Ba<sub>4</sub>ZrSnHf<sub>2</sub>O<sub>12</sub> (I4/mmm) by PBE → computed band gap E<sub>g</sub> 3.75 eV
ordered PbS<sub>0.5</sub>Se<sub>0.5</sub> (11-20) (R-3m), 8.5 Å film by HSE06@PBE → IP 5.00 eV
LaIrGe<sub>3</sub> (1 0 0) (I4mm), 4.4 Å film by r2SCAN → vacuum work function 4.28 eV
PdSe2 (Pa-3) by PBE → atomic volume 20.5 Å³/atom; vs experiment: PdSe2 (Pbca): volume 21.20 Å³/atom (diffraction)